## monoclinic AlMn3Te6 [Pm], at 1.5 GPa
hybrid DFT (HSE06) results
calculated band gap: 0.00 eV

## triclinic TlLa2NaSe3S [P1]
PET-MAD-S 1.6 (machine-learned potential) results
shear modulus (Hill average): 19.23 GPa
Young's modulus (Hill average): 48.88 GPa
highest zone-centre vibration of the computed cell: 208.0 cm⁻¹
energy relative to the Pm order: 3.768 meV/atom
Poisson's ratio (Hill average): 0.271
longitudinal speed of sound in a polycrystal: 3.380 km/s

## Sr2Cu2Al [R-3m]
r2SCAN+SOC results
formation energy: -0.19 eV/atom

## trigonal TlAg2RbSe2 [P-3m1]
GAM results
remark: doubtful: the gap is so narrow that the bands may be inverted
hole mass (harmonic mean over directions): 0.609 m_e

## orthorhombic Ga4PAsSb2 [Amm2], at 0.5 GPa
hybrid DFT (HSE06) results
calculated band gap: 0.76 eV

## rhombohedral GeAs2Te4 [R-3m], under uniaxial strain of +2% in the [11-20] direction, other dimensions fixed
rev-vdW-DF2 results
energy relative to the unstrained cell: 3.162 meV/atom
uniaxial stress, positive in tension: 1.808 GPa

## Ag2TeCl6 [R-3], +1% biaxial strain in the (11-20) plane, other dimensions held
r2SCAN+D3(BJ) results
mean distance to the nearest neighbour: 2.584 Å
shortest distance from Cl to its first shell of neighbours: 2.561 Å

## orthorhombic CuK2C2O6 [Fdd2], at 9 GPa
hybrid DFT (HSE06) results
remark: doubtful: the result may have an error that comes from the set-up or the analysis
hole mass (harmonic mean over directions): 3.802 m_e

## Cs2SeCl2Br4 [I4/mmm]
MACE-MPA-0+D3(BJ) (machine-learned potential) results
bulk modulus: 13 GPa

## monoclinic CdGeO2 [Cm]
rev-vdW-DF2 results
remark: doubtful: it relaxed to a cell whose proportions differ from the given one's by over 8%
mean electron effective mass: 0.51 m_e

## rocksalt nickelous oxide, under biaxial strain of +0.8% in the (001) plane
DFT (PBEsol) results
remark: not the ground state; doubtful; without LO-TO splitting
highest zone-center phonon frequency: 359 cm-1
observed: NiO (Fm-3m): highest zone-centre phonon = 399 cm⁻¹ (at room temperature, by infrared reflectivity, on a single crystal)

## monoclinic InCs2Sb [P21/m], +0.5% strain applied along the [010] axis
hybrid DFT (HSE06) results
remark: doubtful
mean electron effective mass: 0.62 m_e

## tetragonal CrCs3O8 [I-42m]
vdW-DF2 results
mean electron effective mass: 4.58 m_e

## rhombohedral GaAu2PtSc4 [R-3m]
PET-OMat-S (machine-learned potential) results
bulk modulus: 101 GPa

## orthorhombic ScGeNO2 [I212121]
DFT (r2SCAN) results
hole mass (harmonic mean over directions): 1.329 m_e

## Ag3PO4 [P-43n], -1.6% uniaxial strain along [001]
DFT (r2SCAN) results
median energy of the optical transitions: 8.305 eV
energy relative to the unstrained cell: 0.762 meV/atom
uniaxial stress, positive in tension: -1.018 GPa

## trigonal BeHg2SeTe2 [P3m1]
hybrid DFT (HSE06) results
remark: doubtful: it includes the strain energy of another functional's geometry
formation energy: -0.24 eV/atom

## orthorhombic CuNb4 [Fmmm]
BEEF-vdW results
density of states within about 0.2 eV of the Fermi level: 0.912 states/eV per atom

## monoclinic In3MgSr2 [Cm]
GAM results
calculated band gap: 0.00 eV

## AlB3N4 [Amm2]
DFT (r2SCAN) results
formation energy: -1.10 eV/atom

## Sr4In2Zn6Sn3Ge5 [Fmm2], +1.5% biaxial strain in the (001) plane
DFT (LDA) results
density of states within about 0.4 eV of the Fermi level: 0.239 states/eV per atom

## M'-LuTaO4 [P2/c], +2% biaxial strain in the (100) plane, other dimensions held
DFT (PBEsol) results
mean electron effective mass: 2.00 m_e

## orthorhombic IrY5LaSe2 [Amm2]
MACE-MPA-0 (machine-learned potential) results
volume: 25.6 Å³/atom

## tetragonal InScY2N4 [I-4m2]
DFT (PBEsol) results
volume: 13.2 Å³/atom